| compound | symmetry | case | method | result | experiment |
|---|---|---|---|---|---|
| antiferrodistortive SrTiO₃ | - | - | SCAN0 | calculated widest gap near the Fermi level 4.436 eV; calculated gap between filled and empty levels 4.436 eV | band gap = 3.26 eV (perovskite, single crystal, 3 K, optical absorption) |
| chalcopyrite AgAlSe2 | I-42d | Lu substituting for Ag, 1 in 8 | HSE06 | calculated widest gap near the Fermi level 2.176 eV; calculated gap between filled and empty levels 0.000 eV | undoped AgAlSe2 (I-42d): band gap = 2.55 eV |
| Ga₇P₃As₄ | R3 | Cd on the Ga site (site 3 of 3), 1 in 14 | HSE06 | calculated widest gap near the Fermi level 1.660 eV; calculated gap between filled and empty levels 0.000 eV | - |
| MgCdHg₂Te₄ | P4̄2m | Zn on the Cd site, 1 in 4 | r2SCAN0 | calculated widest gap near the Fermi level 1.867 eV; calculated gap between filled and empty levels 1.867 eV | - |
| Na₂ScCrSe₄ | P2/m | - | HSE06 | calculated widest gap near the Fermi level 1.283 eV; calculated gap between filled and empty levels 1.283 eV; largest spin moment on one atom 3.182 μB | - |
| CsKCd₂P₂ | P3̄m1 | neutral Cs vacancy, 24-atom cell | TM | calculated widest gap near the Fermi level 0.532 eV; calculated gap between filled and empty levels 0.000 eV | - |
| La₂W₂O₉ | P1̄ | - | LDA | calculated widest gap near the Fermi level 3.011 eV; calculated gap between filled and empty levels 3.011 eV | - |
| Cd₂STe | I4̄2d | neutral Te antisite on the S site, 40-atom cell | r2SCAN | calculated widest gap near the Fermi level 1.202 eV; calculated gap between filled and empty levels 1.202 eV | - |
| Ge2Bi2S2Te3 | R3m | - | LDA | calculated widest gap near the Fermi level 0.366 eV; calculated gap between filled and empty levels 0.366 eV | - |
| CdZn3S3Te | Cm | P substituting for S (site 3 of 3), 1 in 12 | sX-LDA | calculated widest gap near the Fermi level 0.493 eV; calculated gap between filled and empty levels 0.000 eV; net spin moment of the cell 1 μB; largest spin moment on one atom 0.231 μB | - |
| Sc₂Se₃ | C2/c | - | DD-r2SCANH | calculated widest gap near the Fermi level 1.509 eV; calculated gap between filled and empty levels 1.509 eV | Sc2Se3 (Fddd): band gap = 2.13 eV |
| Sc₂GeSb₂Te₇ | P3̄m1 | - | r2SCAN+rVV10 | calculated widest gap near the Fermi level 0.321 eV; calculated gap between filled and empty levels 0.321 eV | - |